When SrNiO2 (Cmcm, No. 63) (spin-unpolarized) is calculated with PBEsol, the volume is 13.7 Å³/atom. Experiment gives SrNiO2 (Cmcm) a volume of 14.34 Å³/atom (diffraction).
When Si3Ge3N8 (Cc, No. 9) (sheared by +5.4% between the [001] and [010] axes) is calculated with r2SCAN+rVV10, the mean electron mass is 0.38 m_e.